RbMgAgTe2 [I-4m2] (+1% uniaxial strain along [001]) was studied in LDA, where its volume equals 29 Å³ per atom.
Within HSE06, calcium manganese fluoride (CaMnF<sub>6</sub>) [R-3m] is found to have a volume of 12 Å³ per atom.
Within PBEsol, gallium indium phosphide (GaIn<sub>2</sub>P<sub>3</sub>) [Imm2] is found to have a volume of 24 Å³ per atom.
Within PBEsol, Cu2ZnSnS4 [I-4] is found to have a volume of 19 Å³ per atom. Experiment gives it a volume of 20.02 Å³/atom (293 K, diffraction).
MgYGaSn [Pmmm] was studied in PBEsol, where its volume equals 22 Å³ per atom.
Mg2Zn2SSe3 [P3m1] (-2% uniaxial strain along [11-20]) was studied in r²SCAN+D3(BJ)-ATM, where its volume equals 23 Å³ per atom.
Within PET-OMat-S+D3(BJ) (machine-learned potential), SiC [Cmmm] (-0.8% biaxial strain in the (001) plane) is found to have a volume of 14 Å³ per atom. In the lab, unstrained SiC (R3m) shows a volume of 10.36 Å³/atom (diffraction).
Te [P3121] was studied in PBEsol+D3 (remark: doubtful: it relaxed to a cell whose proportions differ from the given one's by over 8%), where its volume equals 31 Å³ per atom. In the lab, Te (P3121) shows a volume of 33.77 Å³/atom (diffraction).
InTlTeS<sub>4</sub> [I-4] was studied in PET-OMAD-S (machine-learned potential), where its volume equals 26 Å³ per atom.
tungsten iridium germanide (WIrGe) [F-43m] was studied in PET-MAD-S 1.6 (machine-learned potential), where its volume equals 17 Å³ per atom.
Within r²SCAN+rVV10, TaRuSi [Cmcm] is found to have a volume of 15 Å³ per atom.
Within r2SCAN, intermetallic CaEuSn<sub>4</sub> [P2/m] is found to have a volume of 31 Å³ per atom.
SiH<sub>3</sub>Br [Cmc2<sub>1</sub>] (at 4 GPa) was studied in HSE06+D3, where its volume equals 14 Å³ per atom.
CdLa3O [Pm-3m] (+2% uniaxial strain along [110]) was studied in OFR2, where its volume equals 26 Å³ per atom.
Mn3ZnO4 [P-43m] was studied in r²SCAN+rVV10 (remark: not the ground state), where its volume equals 13 Å³ per atom.
Within PBEsol, Mo₂MnVPt₄ [Cmmm, #65] is found to have a volume of 14 Å³ per atom.